[DFT-PBE] diamond (carbon): G_Hill = 519.6 GPa, Hill-averaged Young's modulus = 1113 GPa, elastic modulus C11 = 1051 GPa, elastic modulus C12 = 123.7 GPa, elastic modulus C44 = 560.8 GPa; vs measured: shear modulus 535 GPa (diamond, isotropic average), Young's modulus 1140 GPa (diamond, indenter), C11 1079.9 GPa (diamond, single crystal, 12C isotope (100%)), C12 125 GPa (diamond, 300 K), C44 576 GPa (diamond, 300 K)
[DFT-PBEsol] BaHfNCl (space group R3m): enthalpy of formation = -1.6 eV/atom
[mBJ] NaLaSn2O6 (space group I-42m): electron effective mass m* = 0.39 m0
[HSE03] Bi2InSbTe6, 2D slab, biaxial strain ε∥ = +1.5%: theoretical minimum direct band gap = 1.123 eV
[DFT-r2SCAN] elpasolite Cs2LiLaCl6 (space group Fm-3m), +1.5% shear strain between [001] and [110]: theoretical E_gap = 5.2 eV
[GW (G₀W₀@LDA)] ordered W0.5Mo0.5S2 (space group P-6m2), (0001) biaxial strain, ε = -2%: theoretical E_gap = 1.3 eV; vs measured: unstrained W0.5Mo0.5S2 (alloy, P63/mmc): band gap 1.4 eV (photoluminescence at ambient conditions)
[DFT-PBE] CuAlCr4S8 (space group F-43m), (111) biaxial strain, ε = +1%: mean atomic volume = 18 Å³/atom
[DFT-PBE] WMoN2 (space group P-6m2), P-6m2 order with 62% unlike pairs: electronic DOS in a window of about ±0.4 eV centered on the Fermi energy = 0.556 states/eV per atom, energy measured from that of the P-6m2 ordering with an unlike-pair fraction of 25% = 3.204 meV atom⁻¹